First-principles data

DFT-PBE run on Au, (311) film, about 12 Å thick, with Fe for the outermost Au finished: work function = 4.35 eV
PET-MAD-S 1.6 (machine-learned potential) run on Hf3S4 in C2/m finished: shear modulus (Hill average) = 52.76 GPa, Young's modulus (Hill average) = 134.9 GPa
PBE+D3(BJ) run on SiO2 in C2221, (110) surface, 4.3 Å film finished: ionization energy = 8.33 eV; vs experiment: SiO2 (amorphous): ionisation energy = 9.4 eV
rev-vdW-DF2 run on Sn3SSe5 in Cm, ultrathin sheet, 2-layer finished: calculated smallest direct gap = 0.677 eV; vs experiment: bulk Sn3SSe5 (alloy, P-3m1): optical gap = 1.41 eV (300 K, piezoreflectance)
SevenNet-l3i5+D3(BJ) (machine-learned potential) run on HfZrSSe3 in Pm finished: lowest optical phonon at the zone centre (negative if imaginary) = 64.18 cm⁻¹
DFT (LDA) run on Zr3CN in R3c, neutral O interstitial, 30-atom cell finished: density of states within about 0.4 eV of the Fermi level = 0.510 states/eV per atom
MACE-MPA-0 (machine-learned potential) run on NbPt2 in Immm finished: volume = 16.3 Å³/atom; vs experiment: volume = 15.60 Å³/atom (diffraction)
DFT-PBEsol run on Sr2CuO3 in Immm, (010) surface, 7.8 Å film finished: surface energy = 1.01 J/m2